Computed values

compound	symmetry	system	method	remark	result	experiment
Ge7S3Se2Te2	Cm	neutral antisite Se on the Ge sublattice (Se(Ge)) (site 5 of 7), 42-atom cell	HSE	-	theoretical widest gap near the Fermi level 0.429 eV; theoretical gap between filled and empty levels 0.000 eV	-
wolframite-type magnesium molybdate	-	-	DD-RSH-CAM	-	theoretical widest gap near the Fermi level 5.142 eV; theoretical gap between filled and empty levels 5.142 eV	MgMoO4 (C2/m): optical gap 4.97 eV (the energy at which the edge's Urbach tails converge, from 100 to 500 K, by optical absorption, on a single crystal)
Na2BiSbTe4	P2/m	-	GGA-PBEsol	-	theoretical widest gap near the Fermi level 0.813 eV; theoretical gap between filled and empty levels 0.813 eV	-
ordered ZnS0.75Te0.25	P-4m2	neutral S monovacancy (V(S)) (site 2 of 2), 32-atom cell	DD-r2SCANH	-	theoretical widest gap near the Fermi level 2.655 eV; theoretical gap between filled and empty levels 2.655 eV	-
Cd2GeSe4	I-4	neutral antisite Cd on the Ge sublattice (Cd(Ge)), 35-atom cell	DD-r2SCANH	doubtful: the run may have ended in a false, metastable or unconverged electronic or spin state	theoretical widest gap near the Fermi level 1.751 eV; theoretical gap between filled and empty levels 0.000 eV; net spin moment of the cell 0.250 μB; largest spin moment on one atom 0.034 μB	-
CsCdInP2	C2/m	-	GGA-PBEsol	-	theoretical widest gap near the Fermi level 0.613 eV; theoretical gap between filled and empty levels 0.613 eV	-
In3P2O8	I-43d	substitutional S impurity at the P site (S(P)), 1 in 8	DFT-LDA	-	theoretical widest gap near the Fermi level 2.904 eV; theoretical gap between filled and empty levels 0.000 eV	-
BaFeO6I	P312	neutral Ba self-interstitial (Ba(i)), 27-atom cell	rMS-RPBEl	not the ground state	theoretical widest gap near the Fermi level 0.639 eV; theoretical gap between filled and empty levels 0.000 eV	-